Simulation summary

Formula	Space group	Case	Method	Remark	Result	lab value
rock-salt CaTe	Fm-3m	(110) surface, 4.5 Å film	PBE+D3(BJ)	-	E_vac − E_CBM 2.52 eV	CaTe (Fm-3m): electron affinity = 3.53 eV (temperature dependence of conductivity and thermionic emission)
GaCrS2Br2	Pmm2	2D form, 2 layers	DFT-LDA	-	VBM depth below vacuum 5.87 eV	-
(010)-oriented LuLaO3 surface	P21/m	5.6 Å film	DFT (PBE)	-	VBM depth below vacuum 3.66 eV	-
GaYO3	R3c	-	PBE0	doubtful: it includes the strain energy of another functional's geometry	mixing energy relative to Y2O3 and Ga2O3 in the R-3c structure 7.428 meV atom⁻¹	-
SiO2	-	(0001) slab, about 9 Å thick	DFT (PBE)	-	E_vac − E_CBM 4.56 eV	-
Ga4P2NAs	Ima2	-	DFT (PBE)	-	computed band gap 0.00 eV	-
Zn3MgS3Te	P3m1	P_Te center, 1 in 4	DFT-LDA	doubtful: the moment doesn't fit the electron count, so bands are partly filled on this k-mesh	net μ_spin per cell 0.525 μB; highest spin moment of any atom 0.124 μB	-
CdO	Fm-3m	F substituting for O, 1 in 16	DFT (PBE)	-	lattice parameter a 4.804 Å; average of the 6 shortest interatomic distances from the doping site 2.487 Å; lattice volume change on a per-atom basis 1.324 %	-
(11-20)-oriented ordered ZnS0.5Te0.5 surface	R3m	4.0 Å film	MACE-MPA-0 (machine-learned potential)	-	specific surface energy 0.16 J/m2	-
(001)-oriented ordered Zr0.5Ti0.5O2 surface	P2/c	5.1 Å film	DFT (PBEsol)	-	average nearest-neighbor distance 1.937 Å; film thickness measured between the outermost atomic centers 3.501 Å; minimum nearest-neighbour distance 1.900 Å	-
(010)-oriented orthorhombic TaLaO4 surface	-	15.0 Å film	DFT (PBE)	-	E_vac − E_CBM 2.78 eV	-
(001)-oriented rock-salt RbCl surface	-	9.8 Å film	HSE06@PBE	-	VBM depth below vacuum 7.06 eV	-
(001)-oriented Sr surface	Im-3m	11.7 Å film	r2SCAN+rVV10	-	work function Φ 2.61 eV	Sr (fcc, Fm-3m): work function = 2.74 eV (photoelectric)
Bi2Sb2SeTe5	-	neutral Te vacancy (site 3 of 5) in a sheet, 20-atom cell	DFT (PBE)	doubtful	work function Φ 4.55 eV	-
MnPtSb	-	(110) film, about 11 Å thick, with Sc for the outermost Mn	DFT (PBE)	-	average nearest-neighbor distance 2.662 Å; height difference Δz between the highest and lowest atoms 9.332 Å; nearest-neighbour distance from a substitution site to the rest of the slab 2.703 Å	-
InSb3Se3Te3	Cm	-	MACE-MPA-0+D3(BJ) (machine-learned potential)	-	B0 36 GPa	-